Simulation summary

At the r²SCAN level, Zr4CoRh3 (space group Pm) shows a 44 component of the elastic stiffness tensor in Voigt notation of 67.3 GPa, a 55 component of the elastic stiffness tensor in Voigt notation of 49.6 GPa, a 66 component of the elastic stiffness tensor in Voigt notation of 53.5 GPa, a 15 component of the elastic stiffness tensor in Voigt notation of -2.2 GPa, a 25 component of the elastic stiffness tensor in Voigt notation of 0.2 GPa and a 35 component of the elastic stiffness tensor in Voigt notation of -5.1 GPa. Experiment gives LaSF (P4/nmm) a volume of 18.96 Å³/atom (diffraction). According to r²SCAN, LaSF (space group Pnma) has an average volume per atom of 22.7 Å³ per atom. At the r2SCAN+rVV10 level, La2MgSb2 (space group P4/mbm) shows an average partial charge on lanthanum by Bader partitioning of 1.39 e, an average partial charge on magnesium by Bader partitioning of 0.87 e and an average partial charge on antimony by Bader partitioning of -1.83 e. According to r²SCAN, ZnTi10Sb5 (space group I422) has an avg. Bader vol. (Ti) of 12.8 Å3, an avg. Bader vol. (Zn) of 19.0 Å3 and an avg. Bader vol. (Sb) of 28.2 Å3. At the r²SCAN level, CuBSe2 (space group C2/m) shows a nearest-neighbour spacing d(B–B) of 1.67 Å, a shortest B–Se distance of 2.06 Å and a shortest Cu–Se distance of 2.38 Å. At the r2SCAN+rVV10 level, Rb2SiOSe2 (space group C2/m) shows an avg. Bader vol. (Rb) of 29.9 Å3, an avg. Bader vol. (Si) of 5.6 Å3, an avg. Bader vol. (O) of 20.7 Å3 and an avg. Bader vol. (Se) of 44.6 Å3. According to r²SCAN, Ni2Mg2Ge3 (space group C2/m) has a lightness (L*) of 78, a CIE 1976 a* coordinate of 0.00, a b* coordinate in CIELAB colour space of 2 and a CIELAB chroma C* of 2. According to r²SCAN, IrNi5Zr2 (space group Pbam) has a Re(ε) at 633 nm of 16 and an ε″(633 nm) of 43. According to r²SCAN, Rh4ScLa2P3 (space group P-4m2) has an avg. Bader vol. (La) of 19.9 Å3, an avg. Bader vol. (Sc) of 10.7 Å3, an avg. Bader vol. (Rh) of 18.5 Å3 and an avg. Bader vol. (P) of 17.5 Å3. According to r2SCAN+rVV10, Bi2SnIn (space group P4/mmm) has a reflectivity (450 nm) of 81 %, a reflectivity (550 nm) of 77 %, a reflectivity (633 nm) of 80 % and a reflectivity (650 nm) of 81 %. At the r²SCAN level, Sn2Ru2Sc (space group Pmmn) shows a reflectivity (450 nm) of 42 %, a reflectivity (550 nm) of 43 %, a reflectivity (633 nm) of 50 % and a reflectivity (650 nm) of 50 %. According to r²SCAN, InNi2Lu2 (space group P4/mbm) has a lightness (L*) of 80, a CIE 1976 a* coordinate of -1, a b* coordinate in CIELAB colour space of 3 and a CIELAB chroma C* of 4.